DFT results

CoSiGe in F-43m was studied in r²SCAN, where its bulk elastic modulus equals 160 GPa.
CuGePSe in R3m was studied in r²SCAN, where its volume per atom equals 20.3 Å^3/atom.
Within PBEsol, a neutral Al vacancy in TiCoAl in I4mm (27-atom cell) is found to have a near-Fermi-level density of states (DOS, window half-width ≈ 0.4 eV) of 0.941 states/eV per atom.
Within PBEsol, the (100) face of Ag2CdGeS4 in I-42m (8.4 Å film) is found to have a γ_surf of 0.71 J/m².
The (100) face of K2LiScCl6 in I4/m (10.3 Å film) was studied in MACE-MPA-0+D3(BJ) (machine-learned potential), where its γ_surf equals 0.45 J/m².
A neutral Se interstitial in La2AsSe in P4/mmm (32-atom cell) was studied in PBEsol, where its near-Fermi-level density of states (DOS, window half-width ≈ 0.4 eV) equals 0.355 states/eV per atom.
A substitutional germanium atom (Ge_Co) in hcp Co in P63/mmc (1 in 36) was studied in PBEsol, where its near-Fermi-level density of states (DOS, window half-width ≈ 0.4 eV) equals 0.995 states/eV per atom, its DOS spin polarization near E_F equals -43.01 % and its largest atomic spin magnetic moment equals 1.665 Bohr magnetons.
LaCo4B4 in P42/n was studied in PBEsol, where its near-Fermi-level density of states (DOS, window half-width ≈ 0.4 eV) equals 0.547 states/eV per atom.
wurtzite InAs in P63mc was studied in HSE06+SOC, where its calculated max. energy gap near E_F equals 0.441 eV and its calculated energy gap between occupied and unoccupied states equals 0.441 eV. Measurements on InAs (wurtzite, P63mc) find a band gap of 0.44 eV (nanostructure, 300 K, polarized photocurrent spectroscopy).
Within r²SCAN, a neutral Mg vacancy (14-fold site) in Mg3Pd4Al in I4/mmm (32-atom cell) is found to have an average outward relaxation of the first-neighbor shell around the defect of -0.044 Å and a largest atomic shift in the host crystal of 0.116 Å.
double perovskite Ca2FeOsO6 in P21/c was studied in r²SCAN (remark: doubtful: the moment doesn't fit the electron count, so bands are partly filled on this k-mesh), where its calculated energy gap between occupied and unoccupied states equals 0.000 eV.
Sr2RuGa in R3m was studied in HSE06, where its near-Fermi-level density of states (DOS, window half-width ≈ 0.4 eV) equals 0.574 states/eV per atom.
The (110) face of Ti5NbCo4 in P4/mmm (8.3 Å film) was studied in PBEsol, where its WF equals 4.14 eV.
Within BLYP+D3(BJ), α-PbO2 in Pbcn (remark: doubtful: it relaxed to a cell whose proportions differ from the given one's by over 8%) is found to have a volume per atom of 14.1 Å^3/atom. Experimentally, PbO2 (Pbcn) has a volume of 13.49 Å³/atom (diffraction).
Aluminum at the vanadium position (Al_V) in MgVO3 in Cmcm (1 in 8) was studied in PBEsol, where its net μ_spin per cell equals 6 Bohr magnetons and its largest atomic spin magnetic moment equals 0.677 Bohr magnetons.
Within PBEsol, the neutral bromine vacancy (V_Br) (site 2 of 2) in Rb4AuBr3 in Cmmm (32-atom cell) is found to have a net μ_spin per cell of 1 Bohr magnetons and a largest atomic spin magnetic moment of 0.020 Bohr magnetons.
Within revTPSS, B2 NiMn is found to have a near-Fermi-level density of states (DOS, window half-width ≈ 0.4 eV) of 0.646 states/eV per atom, a DOS spin polarization near E_F of -47.93 % and a largest atomic spin magnetic moment of 3.645 Bohr magnetons.
Within PET-MAD-S 1.6 (machine-learned potential), the (100) face of ordered Cs0.5Rb0.5HCl2 in I422 (7.2 Å film) is found to have a γ_surf of 0.11 J/m².
A two-dimensional crystal of ordered Hf0.6Zr0.4Se2 was studied in r²SCAN, where its calculated max. energy gap near E_F equals 0.913 eV and its calculated energy gap between occupied and unoccupied states equals 0.913 eV.
Within r²SCAN, Hf3CSb in Cmcm is found to have a near-Fermi-level density of states (DOS, window half-width ≈ 0.2 eV) of 0.393 states/eV per atom.
Within HISS, the (101) surface of Cr2CoB2 in P4/mbm (5.2 Å film) (remark: doubtful) is found to have a valence band maximum below the vacuum level of 4.17 eV.
Al2CO in R-3m was studied in r²SCAN, where its calculated max. energy gap near E_F equals 1.221 eV and its calculated energy gap between occupied and unoccupied states equals 1.221 eV.
The (11-20) surface of Ba4Rh2AuZn in P-6m2 (4.5 Å film) was studied in PBEsol+DMFT, where its largest persistent d-electron local moment in the paramagnet equals 0.085 Bohr magnetons, its maximum equal-time d-shell moment equals 0.905 Bohr magnetons and its mass enhancement m*/m equals 1.024.
The (110) surface of RuRhZnSn in F-43m (8.7 Å film) was studied in HISS+SOC (remark: doubtful: it includes the strain energy of another functional's geometry), where its γ_surf equals 1.91 J/m².
A neutral antimony-on-indium antisite defect (Sb_In) in ordered In0.25Ga0.75Sb in Pm (32-atom cell) was studied in r²SCAN, where its average outward relaxation of the first-neighbor shell around the defect equals 0.128 Å and its largest atomic shift in the host crystal equals 0.176 Å.
Within LDA, the neutral selenium vacancy (V_Se) (site 2 of 9) in Ta2Sn3SSe9 in P3m1 (45-atom cell) is found to have a near-Fermi-level density of states (DOS, window half-width ≈ 0.4 eV) of 0.285 states/eV per atom.
Within MS-PBEl, ordered CdSn0.5Ge0.5P0.5Sb1.5 in P1 is found to have a ΔE_mix vs. C2 Cd2Sn2PSb3 and C2 Cd2Ge2PSb3 of 3.142 meV/atom.
Within vdW-DF-cx, the (001) face of SrRuPb2O6 in P21/c (8.3 Å film) is found to have a WF of 3.81 eV.
Ti3Co2RuSi3 in Amm2 was studied in r²SCAN, where its volume per atom equals 13.2 Å^3/atom.
Within SevenNet-l3i5 (machine-learned potential), LaZnAs2 in P4/nmm is found to have a formation enthalpy of -0.83 eV per atom.
The (110) surface of K2Li2SnTe4 in Fmm2 (17.3 Å film) was studied in r²SCAN, where its electron affinity χ equals 4.17 eV.
The neutral sulfur vacancy (V_S) (site 7 of 7) in ordered TaMoS3.5Te0.5 in P3m1 (36-atom cell, from the pure elements) was studied in r²SCAN+D3(BJ), where its E_f equals 3.23 eV.